PtZrS<sub>4</sub> (C2/m) (+0.8% uniaxial strain parallel to [001]) was studied in optB88-vdW, where its computed band gap E<sub>g</sub> equals 0.33 eV. Within vdW-DF, TiMgO<sub>3</sub> (P4mm) (remark: doubtful) is found to have a CBM effective mass of 1.14 mₑ. beta-Li<sub>2</sub>SO<sub>4</sub> (P2<sub>1</sub>/c) (-3% axial strain along [010] at fixed cross-section) was studied in RPBE, where its strain energy per atom equals 2.422 meV/atom and its uniaxial stress (tension positive) equals -2.014 GPa. rock-salt HfN was studied in DFT (r2SCAN), where its N(E) within ~0.2 eV of E<sub>F</sub> equals 0.302 states/eV per atom and its Fermi velocity averaged over the Fermi surface equals 10.99 10⁵ m/s. Pt<sub>2</sub>TiSe<sub>6</sub> (P-3m1) ((0001) in-plane biaxial strain of +1.2%) was studied in GFN1-xTB (tight binding), where its N(E) within ~0.2 eV of E<sub>F</sub> equals 0.876 states/eV per atom, its strain energy per atom equals 1.566 meV/atom and its mean in-plane stress σ<sub>∥</sub> (positive = tensile) equals 1.128 GPa. Within DFT (PBEsol), ZnMgO<sub>2</sub> (P-6m2) (-2.25% (10-10) biaxial strain, out-of-plane dimension fixed) is found to have a CBM effective mass of 0.25 mₑ. Within PET-MAD-S 1.6 (machine-learned potential), anti-CdCl2-type Cs<sub>2</sub>O (R-3m) (-2.25% (0001) biaxial strain, out-of-plane dimension fixed) (remark: doubtful: it relaxed to a cell whose proportions differ from the given one's by over 8%) is found to have a lowest ω<sub>opt</sub>(Γ) (< 0 if imaginary) of 55.55 cm⁻¹. Within WC, SnCdTl<sub>2</sub>Te<sub>4</sub> (I-42m) is found to have a computed direct gap E<sub>g</sub>,dir of 0.510 eV. 2H-GaP was studied in GW (G0W0 from PBE), where its computed direct gap E<sub>g</sub>,dir equals 2.013 eV. As measured, GaP (P63mc) has a band gap of 2.19 eV (nanostructure, film, 10 K, photoluminescence excitation). Within DFT-LDA, Hf<sub>2</sub>ZrS<sub>4</sub>Se<sub>2</sub> (P3m1) ((0001) in-plane biaxial strain of -1%) is found to have a computed direct gap E<sub>g</sub>,dir of 1.080 eV. Within SCAN, a nanosheet of GeSc<sub>2</sub>Te<sub>4</sub> (+2.4% uniaxial strain along the shortest lattice vector, other dimensions fixed) is found to have an ionization energy of 5.56 eV. Within DFT (PBE), SrSnSe2 (Imma) is found to have an enthalpy of formation of -1.23 eV atom⁻¹. PbSiGe2 (Ima2) (Ima2 order) was studied in PET-OMAD-S (machine-learned potential), where its mean atomic volume equals 26.0 Å3/atom. MnFePdCo (P4mm) was studied in PET-OMat-S (machine-learned potential), where its bulk elastic modulus equals 159 GPa. A nanosheet of Cr<sub>2</sub>IBr<sub>5</sub> was studied in DFT (PBEsol) (remark: doubtful), where its E<sub>vac</sub> − E<sub>CBM</sub> equals 4.63 eV. Within revTPSS, Ti<sub>2</sub>V<sub>3</sub>Ge<sub>3</sub> (P6<sub>3</sub>/mcm) (using the Hf<sub>3</sub>Ti<sub>2</sub>Ge<sub>3</sub> cell parameters) is found to have a N(E) within ~0.4 eV of E<sub>F</sub> of 0.871 states/eV per atom, a spin polarisation near the Fermi level of 11.55 % and a maximum atom-resolved spin moment of 1.068 Bohr magnetons.